Computed values

At the r2SCAN level, NaTaO2 [P63/mmc, No. 194] shows a volume of 10.8 Å³/atom. At the EAM (force field) level, PdPtNi2 [P4/mmm, No. 123] shows a bulk modulus of 198 GPa. At the PBEsol level, Li3H3I2ClBr3 [Cm, No. 8] (-0.5% biaxial strain in the (001) plane) shows a lowest optical phonon at the zone centre (negative if imaginary) of 26.42 cm⁻¹, a mean electronic relative permittivity of 3.255 and a long-wavelength refractive index (mean over directions) of 1.804. At the r²SCAN-L level, ThSi2-type YSi2 [I41/amd] (+0.5% biaxial strain in the (001) plane) shows a volume of 19.1 Å³/atom. When unstrained YSi2 (P6/mmm) is measured, the volume is 17.71 Å³/atom (diffraction). At the vdW-DF-cx level, B2 TiRu [Pm-3m, No. 221] shows a formation energy of -0.79 eV/atom. Experimentally, it has a formation enthalpy of -154 kJ/mol (calorimetry). At the PBEsol+D3 level, LaF2Cl [R-3m, No. 166] shows a computed band gap of 4.47 eV. At the PBEsol level, AgGe2SiP4 [Fmm2, No. 42] shows a phonon-limited resistivity at 300 K of 84.6 μΩ cm. According to r²SCAN+D3(BJ), HfS2 [R-3m] (remark: without LO-TO splitting) has a highest zone-center phonon frequency of 338 cm-1. Experimentally, HfS2 (P-3m1) has a highest zone-centre phonon of 338 cm⁻¹ (Raman at room temperature). At the HSE06 level, ordered NaSe0.75S0.25 [P3m1, No. 156] shows a lattice constant a of 4.635 Å, a lattice constant c of 10.67 Å, a density of 3.019 g/cm³ and a mean distance to the nearest neighbour of 2.668 Å. At the MACE-MPA-0 (machine-learned potential) level, CaFeCoP2 [I-4m2] (remark: without LO-TO splitting) shows a highest zone-center phonon frequency of 343 cm-1. At the PBEsol level, AgAlGeO4 [I-4, No. 82] shows a mean electron effective mass of 0.38 m_e. At the optB88-vdW level, Li3LaSb2 [P-3m1] (on the lattice of Li3LaBi2) shows a computed smallest direct gap of 0.778 eV.